DFT results

We ran DFT (PBEsol) on orthorhombic K2SiAs2 [Ibam] and found that its enthalpy of formation is -0.45 eV per atom.
When TiNbMn4 [P-3m1] is calculated with HISS (remark: doubtful: the cells may be in different spin or electronic states, so their differences needn't come from the stated change), the volume per atom is 12.3 Å³/atom.
We ran vdW-DF-C09 on the trigonal Sn2Au2LaBa(11-20) surface [P-3m1] (4.8 Å thick film) (remark: doubtful: it includes the strain energy of another functional's geometry) and found that its surface energy is 1.12 J m⁻².
We ran TASK on the (0001) surface of 9R Li [R-3m] (7.4 Å film) and found that its E_vac − EF is 3.26 eV. In the lab, Li (Im-3m) shows a work function of 2.9 eV.
We ran HSE06 hybrid DFT on gallium replacing germanium in monoclinic TiGeN2O [Cc] (substitution level 1/6) and found that its energy of substitution is 1.44 eV.
When a (001) film of PdIn (about 10 Å thick) is calculated with DFT (PBEsol), the unit-cell parameter a is 5.193 Å, the unit-cell parameter b is 5.193 Å, the mean nearest-neighbour distance is 2.689 Å and the thickness t measured between outermost atomic centres is 8.643 Å.
When the monoclinic ferrous niobate(001) surface [C2/m] (6.0 Å thick film) is calculated with r2SCAN+rVV10, the surface energy is 1.24 J m⁻².
When the monoclinic strontium disulfide(010) surface [C2/c] (11.2 Å thick film) is calculated with r2SCAN meta-GGA, the electron affinity is 2.85 eV.
We ran HSE06 hybrid DFT on Zn6Se5Te [Cm] and found that its calculated largest gap near EF is 1.934 eV and its calculated HOMO-LUMO energy gap ΔEHL is 1.934 eV.
We ran HISS on a (001)-oriented slab of PdIrHf2 (film thickness ~9 Å, plane indexed on the ordered lattice, Co replacing the outermost Ir atoms) and found that its E_vac − EF is 3.87 eV.
When the monoclinic SnTa2O6(010) surface [C2/m] (7.7 Å thick film) is calculated with BEEF-vdW, the ionization potential (IP) is 5.95 eV.
We ran r2SCAN+rVV10 on silicon replacing germanium (next to 6 Fe and 3 Mn) in trigonal FeMnGe [P31m] (substitution level 1/9) and found that its D(E) averaged from about 0.4 eV below to about 0.4 eV above EF is 0.541 states/eV per atom, its spin polarization ratio near the Fermi energy is -62.45 %, its total spin magnetic moment of the cell is 46.72 μB and its maximum local spin moment is 3.397 μB.